r²SCAN+D4 gives Cd5HgSe2Te4 in P3m1, no. 156 a mean atomic volume of 32.7 Å^3/atom.
DFT (LDA) predicts that SrMg2InZn intermetallic in I4mm, no. 107 has a mean atomic volume of 24.3 Å^3/atom.
PET-OMAD-S+D3(BJ) (machine-learned potential) predicts that LiZnSbO4 in I-4 has a mean atomic volume of 13.6 Å^3/atom.
SOGGA gives LaReSi2 (lanthanum rhenium silicide) in Cmcm, no. 63 a mean atomic volume of 18.8 Å^3/atom.
DFT-HSE06 predicts that LaCa4Mg intermetallic in P4/mmm, no. 123 has a mean atomic volume of 39.2 Å^3/atom.
WC gives roquesite (copper indium sulfide) (-1% isotropic strain within the (100) plane) a mean atomic volume of 20.7 Å^3/atom. Experimentally, unstrained CuInS2 (I-42d) has a volume of 21.22 Å³/atom (diffraction).
MACE-MPA-0 (machine-learned potential) gives CaCdCu intermetallic in P4/nmm, no. 129 a mean atomic volume of 23.5 Å^3/atom.
TM predicts that rock-salt gallium(III) nitride (+3% isotropic strain within the (110) plane) has a mean atomic volume of 9.9 Å^3/atom. Measurements on unstrained GaN (P63mc) find a volume of 11.52 Å³/atom (diffraction).
optPBE-vdW gives SiSSe in Cmmm, no. 65 a mean atomic volume of 26.1 Å^3/atom.
rVV10 predicts that CAsO3 in R-3m, no. 166 has a mean atomic volume of 11.8 Å^3/atom.
DFT-HSE06 gives Pt5Au intermetallic in P4/mmm, no. 123 (-2.4% isotropic strain within the (001) plane) a mean atomic volume of 15.4 Å^3/atom.
DFT-HSE06 gives ordered MgZr0.5Ti0.5 in P4mm, no. 99 a mean atomic volume of 21.4 Å^3/atom.
r²SCAN+D3(BJ)-ATM gives Nb2SbAu9 in P-3m1, no. 164 a mean atomic volume of 18.3 Å^3/atom.
PET-MAD-S 1.6 (machine-learned potential) gives BaCaF4 in Cmc21 a mean atomic volume of 17.6 Å^3/atom.
SevenNet-l3i5 (machine-learned potential) predicts that CdIrF6 in R-3 has a mean atomic volume of 16.1 Å^3/atom.
BEEF-vdW gives Hf2SnBiSb2 (hafnium tin bismuth antimonide) in Cm, no. 8 a mean atomic volume of 25.1 Å^3/atom.
DFT-PBEsol predicts that Ag2AcLaSe4 (silver actinium lanthanum selenide) in P2/m, no. 10 has a mean atomic volume of 25.3 Å^3/atom.
revTPSS predicts that ordered CdS0.25Se0.75 in Pm, no. 6 (-0.8% isotropic strain within the (001) plane) has a mean atomic volume of 28.1 Å^3/atom.
HSE12 gives YZnGa in P63mc a mean atomic volume of 20.2 Å^3/atom.
PET-MAD-S 1.6 (machine-learned potential) predicts that WZ indium(III) phosphide (+0.75% uniaxial deformation along [1-100]) has a mean atomic volume of 25.8 Å^3/atom. Experimentally, unstrained InP (F-43m) has a volume of 25.27 Å³/atom (diffraction).
DFT-r2SCAN gives La2AlGaO6 (lanthanum aluminum gallium oxide) in R-3, no. 148 a mean atomic volume of 11.3 Å^3/atom.
PBEsol+U predicts that EuPtAgGe2 (europium platinum silver germanide) in I-4m2, no. 119 (remark: not the ground state) has a mean atomic volume of 19.8 Å^3/atom.
PET-OMat-S (machine-learned potential) predicts that zinc-blende ZnSe in F-43m, no. 216 (+0.5% uniaxial deformation along [110]) has a mean atomic volume of 23.7 Å^3/atom. Experimentally, unstrained ZnSe (F-43m) has a volume of 22.55 Å³/atom (diffraction).
r²SCAN+D3(BJ) gives Cs2SnBrCl3I2 in Fmm2 a mean atomic volume of 36.3 Å^3/atom.